First-principles data

tetragonal As$_{4}$Ga$_{2}$MgSi in I$\bar{4}$2m | r2SCAN+rVV10 | calculated density: 4.46 g/cc | energy relative to competing phases: 15 meV per atom | cohesive energy (E$_{coh}$): 3.53 eV/atom
Hf4C3O in Cmmm | derived from r2SCAN and from the RPA on formation and cohesion (on r2SCAN's orbitals) | RPA–DFT formation energy discrepancy: 0.023 eV/atom
monoclinic O$_{2}$Si(1 0 0) slab in C2/m | r²SCAN (remark: may be polar) | specific surface energy: 1.29 J/m2 [experiment: O2Si (amorphous): mean surface energy 0.259 J/m² (296 K, surface enthalpy, dried precipitated silica gel, heat of solution calorimetry)]
orthorhombic GeS$_{2}$ in Ibam | rev-vdW-DF2 | heat of formation: -0.30 eV/atom [experiment: GeS2 (P21/c): formation enthalpy -125 kJ/mol (at 298 K, by fluorine bomb calorimetry)]